Computed values

BaFe2SnO6 (P4/mmm) by DFT-PBEsol -> density of states within about 0.2 eV of the Fermi level 0.431 states/eV per atom, spin polarisation near the Fermi level 1.44 %, largest spin moment on one atom 2.670 μB
TiFePd (Imma) by DFT-PBE (remark: doubtful) -> theoretical band gap 0.0 eV
CdZnSSe (Pmm2), +0.8% uniaxial strain along [001] by PET-MAD-S 1.6 (machine-learned potential) -> volume 24 Å³ per atom
TiAs (Fm-3m), biaxially strained by -3% in the (001) plane by DFT (LDA) -> density of states within about 0.2 eV of the Fermi level 0.745 states/eV per atom, mean Fermi velocity 4.476 10⁵ m/s
Zr3Mo2N5 (R-3m), external pressure of 2 GPa by DFT-PBE -> density of states within about 0.2 eV of the Fermi level 0.480 states/eV per atom
SiSn (Pmm2) by DFT (r2SCAN) -> lattice constant a 4.223 Å, lattice constant b 8.492 Å, lattice constant c 5.994 Å, density 4.536 g/cm³, mean distance to the nearest neighbour 2.528 Å
InB2AlN4 (P-4m2) by DFT-PBEsol -> lowest optical phonon at the zone centre (negative if imaginary) 132.5 cm⁻¹
Hf3Zr3TiN7 (I4mm) by PET-MAD-S 1.6 (machine-learned potential) (remark: without LO-TO splitting) -> highest zone-center phonon 594 cm⁻¹
ilmenite-type ZnSiO3 (R-3) by SevenNet-0 (machine-learned potential) -> bulk modulus 180 GPa; vs experimental value: bulk modulus = 216 GPa (powder, static compression to 12 GPa)
Al2PSb (R3m), at 8 GPa by GW (G0W0@PBE) -> theoretical band gap 0.9 eV
SnPb2CGe2 (P3m1) by optB86b-vdW -> theoretical band gap 0.0 eV
HfZrS4, sheet, +2.4% uniaxial strain along a shortest lattice vector by HSE06@PBE -> theoretical smallest direct gap 2.307 eV
Tm2Mn3Rh9As7 (P-6) by DFT-PBE -> formation energy -0.6 eV per atom
Cd4Zn2Se3Te3 (Cm), -3.6% strain along the [010] axis, no transverse cell relaxation by DFT-PBE -> mean distance to the nearest neighbour 2.599 Å, shortest distance from Zn to its first shell of neighbours 2.455 Å, longest distance from Zn to its first shell of neighbours 2.661 Å
BaCaTi2O6 (P4/mmm), +1% strain along the [110] axis, no transverse cell relaxation by rigid-ion Morse (force field) -> energy relative to the unstrained cell 1.187 meV/atom, uniaxial stress, positive in tension 3.106 GPa
Hf2TiS6 (C2/m), biaxially strained by -2% in the (001) plane by r²SCAN+D3(BJ) -> hole mass (harmonic mean over directions) 0.314 m_e, energy relative to the unstrained cell 10.55 meV/atom, mean in-plane stress, positive in tension -3.943 GPa
MgHgSeTe (P3m1) by DFT-PBE (remark: doubtful: the gap is so narrow that the bands may be inverted) -> hole mass (harmonic mean over directions) 0.093 m_e
ZnO, +1.5% strain along the [11-20] axis, no transverse cell relaxation by DFT-PBEsol -> lowest optical phonon at the zone centre (negative if imaginary) 90.25 cm⁻¹
HfZrO4 (P-4m2), biaxially strained by -3% in the (100) plane by DFT-PBEsol -> energy relative to the unstrained cell 20.45 meV/atom, mean in-plane stress, positive in tension -10.49 GPa
InN by DFT-PBEsol (remark: doubtful) -> elastic constant C44 46.36 GPa, Poisson's ratio (Hill average) 0.329, Vickers hardness (empirical estimate) 7.908 GPa, longitudinal speed of sound in a polycrystal 5.461 km/s, transverse speed of sound in a polycrystal 2.757 km/s, elastic Debye temperature 368.9 K; vs experimental value: Vickers hardness = 11.2 GPa, Debye temperature = 660 K (wurtzite, calorimetric, calorimetry); InN (P63mc): C44 = 55 GPa (film, grazing-incidence inelastic x-ray scattering)
HfMoP (P-62m) by MACE-MPA-0 (machine-learned potential) -> volume 16 Å³ per atom
CuCd (Pm-3m), biaxially strained by +0.5% in the (001) plane by DFT (r2SCAN) -> density 9.275 g/cm³, mean distance to the nearest neighbour 2.735 Å, shortest distance from Cu to its first shell of neighbours 2.735 Å, longest distance from Cu to its first shell of neighbours 2.735 Å, strain normal to the (001) plane -0.584 %
CrPS4, ultrathin sheet by hybrid DFT (HSE06) -> theoretical band gap 2.2 eV
LuPb2AsO6 (P4/mmm), external pressure of 20 GPa by hybrid DFT (HSE06) -> theoretical smallest direct gap 1.259 eV
YHf2Zr (Pmm2), uniaxially strained by +2.4% along [001] by PET-MAD-S 1.6 (machine-learned potential) (remark: without LO-TO splitting) -> highest zone-center phonon 171 cm⁻¹
CdZn (Fd-3m) by DFT-PBE -> volume 20 Å³ per atom
La2YScO6 (Amm2) by hybrid DFT (HSE06) -> theoretical smallest direct gap 5.141 eV
MgZnSn2O6 (R3) by TASK -> electron effective mass 0.32 electron masses
Cd2Zn3S3Se2 (R3m), -0.8% biaxial strain in the (0001) plane by SevenNet-0 (machine-learned potential) -> volume 24 Å³ per atom
In3P2Sb (P3m1) by DFT (LDA) -> formation energy -0.1 eV per atom
CoPd3Ge2Si2 (Pm) by DFT (r2SCAN) -> volume 15 Å³ per atom
LiBO2 (I-42d), uniaxially strained by -1% along [001] by PBE+D3(BJ) -> volume 7 Å³ per atom; vs experimental value: unstrained LiBO2 (P21/c): volume = 9.26 Å³/atom (diffraction)